Computed values

## Mg3HgZn2S6 (space group Cm)
DSH results
calculated largest gap near EF: 3.583 eV
calculated E_gap (HOMO-LUMO): 3.583 eV

## Zr₃WN₆ (space group #36), neutral Ar interstitial (Arᵢ), 40 atoms per supercell
DD-RSH-CAM+SOC results
calculated largest gap near EF: 2.255 eV
calculated E_gap (HOMO-LUMO): 2.255 eV

## YWN₃ (space group #63), neutral W vacancy (V_{W}), 30 atoms per supercell
TM results
calculated largest gap near EF: 0.627 eV
calculated E_gap (HOMO-LUMO): 0.000 eV

## R-phase bismuth iron oxide, Mo-for-Fe substitution (Mo_{Fe}), site fraction 1/6
MGGAC results
calculated largest gap near EF: 1.403 eV
calculated E_gap (HOMO-LUMO): 0.267 eV

## RbCrSe₂ (space group #164), I-for-Se substitution (I_{Se}), site fraction 1/18
HSE06 results
calculated largest gap near EF: 0.816 eV
net spin magnetic moment per cell: 28 μB
maximum site-projected spin moment: 3.475 μB

## NH₄At (space group #215), O-for-N substitution (O_{N}), site fraction 1/8
HSE06 results
remark: doubtful: the moment doesn't fit the electron count, so bands are partly filled on this k-mesh
calculated largest gap near EF: 2.586 eV
calculated E_gap (HOMO-LUMO): 0.000 eV
net spin magnetic moment per cell: 0.750 μB
maximum site-projected spin moment: 0.045 μB

## Bi₄Ge₃O₁₂ (bismuth orthogermanate) (space group #220)
HSEsol results
calculated largest gap near EF: 4.877 eV
calculated E_gap (HOMO-LUMO): 4.877 eV
experiment: band gap = 4.1 eV (eulytite, 298 K, approximate)

## LaTlSeTe (space group #160), S-for-Te substitution (S_{Te}), S doping level: 25%
PBEsol results
calculated largest gap near EF: 1.287 eV
calculated E_gap (HOMO-LUMO): 1.287 eV

## chalcopyrite-type zinc tin diphosphide, Ni-for-Sn substitution (Ni_{Sn}), site fraction 1/10
SCAN0 results
calculated largest gap near EF: 0.614 eV
net spin magnetic moment per cell: 2 μB
maximum site-projected spin moment: 1.234 μB
experiment: undoped ZnSnP2 (I-42d): band gap = 1.66 eV (298 K, direct)

## Hf₂N₂Se (space group #71), P-for-Se substitution (P_{Se}), site fraction 1/5
HSE06 results
calculated largest gap near EF: 1.481 eV
calculated E_gap (HOMO-LUMO): 1.204 eV
net spin magnetic moment per cell: 1 μB
maximum site-projected spin moment: 0.555 μB

## MgCd4Zn3S8 (space group Cm)
HSE06 results
calculated largest gap near EF: 2.627 eV
calculated E_gap (HOMO-LUMO): 2.627 eV

## delafossite CuAlO2 (space group R-3m)
HSE06 results
calculated largest gap near EF: 3.486 eV
calculated E_gap (HOMO-LUMO): 3.486 eV

## ZnInPS (space group #160), Ag-for-Zn substitution (Ag_{Zn}), site fraction 1/7
HSE06 results
calculated largest gap near EF: 1.756 eV
calculated E_gap (HOMO-LUMO): 0.000 eV

## Sr₆ZrO₈ (space group #225), S-for-O substitution (S_{O}) (6-fold site), S doping level: 3.12%
PBEsol results
calculated largest gap near EF: 3.595 eV
calculated E_gap (HOMO-LUMO): 3.595 eV

## CaMgGe (space group #157), neutral Mg vacancy (V_{Mg}), 27 atoms per supercell
SCAN+rVV10 results
calculated largest gap near EF: 0.249 eV
calculated E_gap (HOMO-LUMO): 0.000 eV

## hexagonal mercury oxide, Tl-for-Hg substitution (Tl_{Hg}), site fraction 1/12
HSE06 results
calculated largest gap near EF: 1.423 eV
calculated E_gap (HOMO-LUMO): 0.000 eV
experiment: undoped HgO (Pnma): band gap = 2.19 eV (powder, photoconductivity)